{"formula": "fcc platinum hydride", "xc": "revPBE", "volume [Å^3/atom]": 9.3}
{"formula": "Ni2GeSi", "sg": "Pmc21", "case": "ε_biax = -1.5% in the (100) plane, all other strains zero", "xc": "PBE", "DOS within ~0.2 eV of EF [states/eV per atom]": 0.282, "strain energy [meV per atom]": 5.840, "mean in-plane stress σ∥ (positive = tensile) [GPa]": -4.997}
{"formula": "W3MoSe6Te2", "sg": "Pmm2", "case": "+2% strain along [001], no Poisson relaxation", "xc": "HSE06@PBE", "calculated direct gap Eg,dir [eV]": 1.363}
{"formula": "Fe5Co4Pd", "sg": "P4/mmm", "case": "ε_biax = +1% in the (001) plane, all other strains zero", "xc": "LDA", "net magnetization [μB/atom]": 2.08}
{"formula": "Co3Ir", "sg": "Pmm2", "xc": "AM05", "calculated Eg [eV]": 0.00}
{"formula": "YNbO4 (yttrium niobate)", "sg": "Cmmm", "xc": "LDA", "mh* (harmonic average over directions) [mₑ]": 2.306}
{"formula": "Cu2CdSnO4", "sg": "I4mm", "case": "at 5 gigapascals", "xc": "rev-vdW-DF2", "volume [Å^3/atom]": 11.9}
{"formula": "Janus SnSSe", "sg": "P3m1", "xc": "r2SCAN+D3(BJ)", "static dielectric constant κ": 14.8}
{"formula": "Sc2ZnSnO6", "sg": "P-6m2", "xc": "rigid-ion Morse (force field)", "second-order elastic constant C11 [GPa]": 108.8, "second-order elastic constant C12 [GPa]": 321.8, "second-order elastic constant C13 [GPa]": 94.78, "second-order elastic constant C33 [GPa]": 223.5, "second-order elastic constant C44 [GPa]": 55.69}
{"formula": "TaNi2", "sg": "I4/mmm", "case": "at 9 gigapascals", "measured": "TaNi2 (I4/mmm) at ambient pressure: volume 13.23 Å³/atom (diffraction)", "xc": "PBE", "volume [Å^3/atom]": 12.7}
{"formula": "Y2HfTiO7", "sg": "C2/m", "case": "C2/m order with 100% unlike pairs", "xc": "WC", "remark": "doubtful: it includes the strain energy of another functional's geometry", "formation energy [eV atom⁻¹]": -3.47}
{"formula": "NiPS3 (nickel phosphorus trisulfide)", "sg": "C2/m", "case": "ε_biax = +1% in the (001) plane, all other strains zero", "measured": "unstrained NiPS3 (monoclinic layered honeycomb, C2/m): ordered moment 1.05 μB (for Ni, quoted from earlier experiment)", "xc": "SCAN", "max. atomic spin moment ms [Bohr magnetons]": 1.386}
{"formula": "Sn3Se4Te2", "sg": "P-3m1", "case": "ε_biax = +2% in the (0001) plane, all other strains zero", "xc": "PBE+D3(BJ)", "remark": "doubtful: the k-mesh, or the interpolation on it, may be too coarse", "DOS within ~0.2 eV of EF [states/eV per atom]": 0.246}
{"formula": "InSe (indium monoselenide)", "case": "sheet", "xc": "GLLB-SC", "mh* (harmonic average over directions) [mₑ]": 0.703}
{"formula": "Cs2RbCo3F9", "sg": "P63/mmc", "xc": "PBE+U", "volume [Å^3/atom]": 16.1}
{"formula": "Cd4HgTe5", "sg": "R3m", "case": "(0001)-plane biaxial strain: +1.6%", "xc": "PBEsol", "strain energy [meV per atom]": 3.628, "mean in-plane stress σ∥ (positive = tensile) [GPa]": 1.126}
{"formula": "GeTiN2", "sg": "R-3m", "xc": "PBE", "volume [Å^3/atom]": 11.1}
{"formula": "Sn2Ge3S2Te3", "sg": "Cm", "case": "ε_[010] = -2.4%, uniaxial", "xc": "PBE0@PBE", "calculated direct gap Eg,dir [eV]": 1.377}
{"formula": "TiTaCo6", "sg": "P4/mmm", "xc": "MACE-MPA-0 (machine-learned potential)", "remark": "without LO-TO splitting", "ω_max(Γ) [cm^-1]": 272}
{"formula": "tetragonal rutile tin dioxide", "measured": "volume 11.92 Å³/atom (diffraction)", "xc": "LDA", "volume [Å^3/atom]": 12.2}
{"formula": "Sc4AlInN6", "sg": "C2", "xc": "PBE", "formation energy [eV atom⁻¹]": -1.32}
{"formula": "Ag2CuAl2", "sg": "Immm", "case": "(001)-plane biaxial strain: +1%", "xc": "LDA", "DOS within ~0.2 eV of EF [states/eV per atom]": 0.294}
{"formula": "GeSi2N4", "sg": "Pm", "case": "-1.5% biaxial strain in the (010) plane", "xc": "PBE", "mh* (harmonic average over directions) [mₑ]": 1.138, "mean in-plane stress σ∥ (positive = tensile) [GPa]": -7.437}
{"formula": "WMoS2Se2", "sg": "P-6m2", "xc": "GFN1-xTB (tight binding)", "remark": "doubtful: it relaxed to a cell whose proportions differ from the given one's by over 8%", "mh* (harmonic average over directions) [mₑ]": 1.087, "G_VRH [GPa]": 33.05, "E_VRH [GPa]": 82.72, "second-order elastic constant C11 [GPa]": 166.1, "second-order elastic constant C12 [GPa]": 30.76}
{"formula": "Ti2CN", "sg": "R-3m", "xc": "optB86b-vdW", "DOS within ~0.2 eV of EF [states/eV per atom]": 0.328, "Fermi velocity averaged over the Fermi surface [10⁵ m/s]": 6.034}
{"formula": "SnGeC2", "sg": "Cm", "case": "+1% biaxial strain in the (001) plane, other dimensions held", "xc": "rev-vdW-DF2", "mh* (harmonic average over directions) [mₑ]": 0.383}
{"formula": "HfMoN2", "sg": "P-6m2", "xc": "rev-vdW-DF2", "volume [Å^3/atom]": 12.6}
{"formula": "Y3TlP4", "sg": "Pm-3m", "xc": "PET-MAD-S 1.6 (machine-learned potential)", "formation energy [eV atom⁻¹]": -1.27}
{"formula": "TaSiC2", "sg": "P-4m2", "xc": "PET-OMat-S (machine-learned potential)", "volume [Å^3/atom]": 12.4}
{"formula": "β-V2N", "sg": "P-31m", "xc": "PW91", "calculated Eg [eV]": 0.00}
{"formula": "B3AsSb2", "sg": "P3m1", "xc": "PBEsol", "bulk elastic modulus [GPa]": 114}
{"formula": "c-boron nitride", "case": "at 3 gigapascals", "measured": "BN (cubic, F-43m) at ambient pressure: static permittivity 7", "xc": "PBEsol", "static dielectric constant κ": 6.9}